Task: estimate the B3LYP result for TaTe4 [P4/mcc].
Answer: calculated energy gap 0.00 eV
Experiment gives it a band gap of 0 eV (metallic, no gap).

Q: What does PET-MAD-S 1.6 (machine-learned potential) give for RbBr2I [No. 123]?
A: The lowest Γ-point phonon frequency excluding acoustic modes (imaginary reported as negative) is -37.97 cm^-1.

Task: estimate the r2SCAN result for KBiZr2O6 [No. 121] (remark: doubtful).
Answer: enthalpy of formation -2.78 eV per atom

Task: estimate the PBEsol result for HfMo2TiO8 [No. 10] (uniaxial [001] strain of +1%).
Answer: DOS within ~0.4 eV of EF 0.448 states/eV per atom, near-EF spin polarization 73.14 %, highest spin moment of any atom 0.952 μ_B, strain energy per atom 0.509 meV/atom and σ_uniaxial (tensile > 0) 1.228 GPa

Q: What does HSE06 give for GeSiO4 [No. 5]?
A: The calculated smallest direct gap is 6.324 eV.

Task: estimate the PW91 result for Ag2CeAs2 [No. 164].
Answer: harmonic mean of the directional hole effective masses 0.875 mₑ

Q: What does PBE give for ScAl3N4 [No. 156] (fixed GaAl3N4 cell)?
A: The effective mass of electrons is 0.94 mₑ.

Task: estimate the MACE-MPA-0 (machine-learned potential) result for YIn2GaN4 [No. 139].
Answer: atomic volume 12.8 Å³ per atom

Task: estimate the MEAM (force field) result for 2H-carborundum [No. 186] (wurtzite starting geometry).
Answer: c44 104.0 GPa, relative energy E_rel (reference: P63mc structure) 2.56 meV/atom, Poisson's ratio from the Hill-averaged bulk and shear moduli 0.238, Vickers hardness (empirical model) 21.96 GPa, longitudinal wave velocity of the polycrystalline aggregate 11.47 km s⁻¹ and speed of sound (shear waves, polycrystal) 6.724 km s⁻¹
Experiment gives SiC (6H, P63mc) a Knoop hardness of 2460 kgf/mm². Experiment gives SiC (phase not stated) a Poisson's ratio of 0.14 (ceramic), a longitudinal speed of sound of 13.06 km/s (approximate) and a transverse speed of sound of 7.3 km/s.

Task: estimate the PBE result for FeAsS [P21/c] (-1.5% biaxial strain in the (100) plane) (remark: doubtful).
Answer: longest S–neighbour distance in the first coordination sphere 2.385 Å and relative change in the (100) interplanar spacing 0.494 %

Q: What does PBEsol give for NiMoSi [P-62m] (at 3 GPa)?
A: The unit cell dimension a is 7.041 Å, the c-axis lattice parameter is 2.653 Å, the crystallographic density Dx is 7.990 g/cc, the average distance from each atom to its closest neighbor is 2.516 Å and the average distance from the Ni site to its 13 nearest neighbors is 2.663 Å.

Task: estimate the HSE06 result for a 2D form of cobalt monotelluride (CoTe) (remark: doubtful: this k-mesh is coarse for a metal).
Answer: work function Φ 4.33 eV